First-principles data

Formula  Space group  System  Method  Remark  Result  experiment
Sm₃TiSb₅  P6₃/mcm  -  r2SCAN  4f moments left out  total magnetic moment per atom 0.00 μB/atom  -
Cu2B2SeS3  C2  -  r2SCAN  -  LTC in the direction of easiest heat flow at 300 K from the phonon Boltzmann equation at the r2SCAN level 9.74 W/(m K)  -
Tl2Hg3Te4  C2/c  -  HSE06  -  calculated Eg (direct) 1.31 eV; bandgap calculated with spin–orbit coupling (SOC) 1.12 eV  optical gap = 0.9 eV (at an unstated temperature)
PaCl₅  C2/c  element: Cl, hole: whole  HSE06, with a whole hole  -  Cl K-edge E0 (first inflection, HSE06) 2819.5 eV; photon energy of the first Cl K-edge NEXAFS peak at the HSE06 level 2820.1 eV; X-ray absorption cross-section at the first maximum of the chlorine K edge calculated with HSE06 0.053 Mb; energy of the strongest Cl K-edge peak (HSE06) 2826.4 eV  -
ordered Mg₀.₅Hg₀.₅Se  Pmn2₁  temperature: 600, bands: hse06, carriers: electrons, doping: 19  AMSET without the carriers' screening of phonons (r²SCAN's bands fitted to HSE06's, with spin-orbit coupling)  -  n-type carrier mobility at 600 K computed with AMSET 75 cm²/(V s); AMSET electron mobility along the second-best axis at 600 K 72 cm²/(V s); relative contribution of polar optical phonons to electron scattering in the pure crystal at 600 K 98 %; inverse electron lifetime due to polar phonons in the impurity-free crystal at 600 K 143.2 per ps; AMSET-calculated mobility at 600 K for an electron concentration of 10¹⁹ cm⁻³ 64 cm²/(V s); σ (AMSET, ne = 10¹⁹ cm⁻³, T = 600 K) 102 S/cm  -
Zr₆Ti₁₂O  R-3m  -  r2SCAN  -  total magnetic moment per atom 0.00 μB/atom  -
MoPt2-type VPt₂  -  -  r2SCAN  -  volume per atom 14.6 Å3/atom  volume = 14.39 Å³/atom (diffraction)
Zr2Nb2C3  R-3m  spin-orbit: if heavy  isotropic Eliashberg theory in r²SCAN  -  isotropic Migdal–Eliashberg critical temperature 0.0 K  -
In₂V₂O₇  Fd-3m  -  HSE06, on the structure from r²SCAN+U, of the electrons alone, at long wavelengths  -  n 2.469; linear birefringence 0.000  -
ordered MgTe₀.₅S₀.₅  R3m  temperature: 300, grain: 20, mass of: S, mass: 127.6  Boltzmann equation in r²SCAN+rVV10, with S's mass set to 127.6  -  κl,avg (300 K, BTE, r2SCAN, mass of one element modified) 12.29 W/(m K); r2SCAN Boltzmann-transport lattice thermal conductivity κl along the best-conducting direction at 300 K after mass substitution on one element 13.04 W/(m K); lattice thermal conductivity along the least conductive direction at 300 K (BTE, r2SCAN, one element's atomic mass modified) 10.78 W/(m K); ratio of κph along the most conductive direction to that along the least conductive at 300 K with one element assigned a different mass (Boltzmann transport, r²SCAN meta-GGA) 1.21; orientationally averaged lattice thermal conductivity κl at 300 K with monoisotopic elements and mass substitution on one species (Peierls–Boltzmann equation, r2SCAN) 12.91 W/(m K); mean fractional linewidth ⟨Γ/ω⟩ at T = 300 K from the phonon BTE (r2SCAN, one element assigned a different mass) 0.89 %  -
Ru₃Sn₇  Im-3m  -  r2SCAN  -  width of the photon-energy range with indefinite permittivity 0.00 eV; CIE 1976 a,b chroma 8; lightness L* 72.9; color coordinate a* -4; CIELAB b* -7; lowest principal plasma energy 2.79 eV  -
AcMg  Pm-3m  -  Eliashberg theory (on r²SCAN's linear response, with PBEsol's spin-orbit correction)  -  r2SCAN electronic specific heat coefficient γ, including any spin-orbit correction 9.56 mJ/(mol K²); anisotropic Eliashberg Tc (r2SCAN, with any spin-orbit correction) 2.1 K; electron-phonon mass enhancement parameter λ at the r2SCAN level, after any spin-orbit coupling correction 0.66; superconducting critical temperature Tc (isotropic Migdal–Eliashberg, r2SCAN, with any spin–orbit coupling correction) 1.9 K; intrinsic London penetration depth from r²SCAN, with any correction for spin-orbit coupling 75 nm; intrinsic coherence length ξ0 (r²SCAN, SOC-corrected where applicable) 150 nm  -
Ta3GaSi  Cmmm  -  the Boltzmann equation for a metal (on r²SCAN's electron-phonon coupling, with PBEsol's spin-orbit correction)  -  electron λ_mfp (300 K, r2SCAN, any SOC correction applied) 8.4 nm; phonon-limited electrical resistivity at 300 K (r2SCAN, including any spin-orbit correction) 43.58 μΩ-cm; electrical resistivity of a square nanowire 8 nm wide at 300 K (r2SCAN, with any SOC correction) 75.3 μΩ-cm; Drude momentum relaxation time of electrons at 300 K in r2SCAN, with any spin-orbit coupling correction included 17.1 fs; resistivity anisotropy ρ_max/ρ_min 1.23; minimum eigenvalue of the electron-phonon resistivity tensor ρe-ph at 300 K 40.16 μΩ-cm  -
ZrTaN  P4/nmm  -  Eliashberg theory (on r²SCAN's linear response, with PBEsol's spin-orbit correction)  -  r2SCAN electronic specific heat coefficient γ, including any spin-orbit correction 4.97 mJ/(mol K²); anisotropic Eliashberg Tc (r2SCAN, with any spin-orbit correction) 5.0 K; electron-phonon coupling constant 0.53; isotropic Migdal–Eliashberg critical temperature 2.1 K; superconducting gap variation across the Fermi surface (r2SCAN, SOC-corrected where applicable) 165 %; intrinsic London penetration depth from r²SCAN, with any correction for spin-orbit coupling 48 nm  -
C14 MgCo₂  -  -  r2SCAN  -  maximum magnetic moment on an individual atom 1.87 μ_B; Js 0.94 T; Fermi-level spin polarization magnitude 61 %; ferromagnetic stabilization energy relative to the lowest competing magnetic order 67 meV per magnetic atom  -
Ca2HgCdS4  I-42m  -  HSE06  -  calculated band gap 2.55 eV  -
LaTh₃N₄  Cmmm  -  Ziman's formula (on r²SCAN's electron-phonon coupling, with PBEsol's spin-orbit correction)  -  relative increase in electron-phonon resistivity with temperature at 300 K in r²SCAN (spin-orbit correction included, if any) 0.397 % per K  -
In₂SnS  I-42d  -  r2SCAN  -  enthalpy of formation -0.30 eV/atom  -
BeHfTe  P4/nmm  -  r2SCAN  -  total magnetic moment per atom 0.00 μB/atom  -
orthorhombic CaHfO₃  -  -  r2SCAN  -  ε(0) 29.3  -
YMg₂In₃  Immm  -  r2SCAN  -  enthalpy of formation -0.27 eV/atom  -
PrMo₂Si₂C  P4/mmm  -  PBEsol  -  minimum eigenvalue of the electron-phonon resistivity tensor ρe-ph at 300 K 39.34 μΩ-cm; resistivity anisotropy ρ_max/ρ_min 1.21; Ziman resistivity ρe-ph at T = 77 K 4.85 μΩ-cm; phonon-limited (1/ρ)(dρ/dT) at T = 300 K 0.406 % per K; Drude transport lifetime τtr at T = 300 K 7.9 fs; plasma frequency (PBEsol) 3.85 eV  -
Fe2CrAl  Fm-3m  -  r²SCAN+DMFT at 600 K with a fixed double counting  -  light transmittance τv (metal film, thickness 10 nm, DMFT) 16 %; band gap in the paramagnetic state (DMFT optics) 0.0 eV; DMFT optical conductivity integrated up to 0.5 eV, normalized to the band-structure value 71 %; α(5000 nm) from DMFT 16.9 per μm; DMFT reflectance at 5000 nm 74 %; solar-weighted absorptance of a smooth, flat surface from dynamical mean-field theory 34 %  -
cotunnite-type TiO₂  -  -  r2SCAN  -  calculated Eg (direct) 2.32 eV  TiO2 (anatase, I41/amd): smallest direct gap = 3.5 eV
CdZn₂O₃  Cc  -  r²SCAN+rVV10  -  G 28 GPa; E-modulus 79 GPa  -
EuGe2-type SrGe₂  -  -  rev-vdW-DF2  -  enthalpy of formation -0.56 eV/atom  -
Lu₆WO₁₂  R-3  -  r2SCAN  -  volume per atom 12.8 Å3/atom  -
LiZn₃Se₄  I-42m  (100) surface  r²SCAN+rVV10  -  surface energy per unit area 0.32 J/m2  -
Y2Ir2O7  Fd-3m  -  r2SCAN  -  volume per atom 11.9 Å3/atom  -
SrZrSe3  Pnma  -  r²SCANh  -  volume per atom 26.2 Å3/atom  -
Pb3TiO5  Pmm2  -  r²SCAN+rVV10  -  enthalpy of formation -2.00 eV/atom  -
Hf2TiN3  P-3m1  -  r2SCAN  -  volume per atom 10.9 Å3/atom  -